BLYP predicts that RuP4 in No. 20 has an E_form of -0.3 eV per atom.

GFN1-xTB (tight binding) predicts that Al2GaAs3 in No. 156 (+1.2% equibiaxial strain in (0001)) has an elastic strain energy of 2.454 meV atom⁻¹ and a mean in-plane normal stress in the tension-positive convention of 1.428 GPa.

PBEsol gives Zn3Mn2Zr in No. 123 a volume of 15 Å³ per atom.

r2SCAN+D3(BJ) gives PtSnZrSe6 in No. 156 (+1% equibiaxial strain in (0001)) an elastic strain energy of 2.285 meV atom⁻¹ and a mean in-plane normal stress in the tension-positive convention of 1.468 GPa.

r2SCAN gives AlGaN2 in P3m1 (+2.4% uniaxial strain along [11-20]) an electron effective mass m* of 0.25 m0.

LDA predicts that SnAsSe in Pnna has a theoretical VBM–CBM gap of 1.1 eV.

r2SCAN gives Ti2HfC2 in No. 156 (under 5 GPa) an average DOS within approximately ±0.2 eV of the Fermi level of 0.347 states/eV per atom.

r2SCAN gives fct PtCo (uniaxial strain ε = +1% along [001]) a net spin moment of 1.2 Bohr magnetons per atom. Experimentally, unstrained PtCo (P4/mmm) has a net moment of 1.2 μB/atom.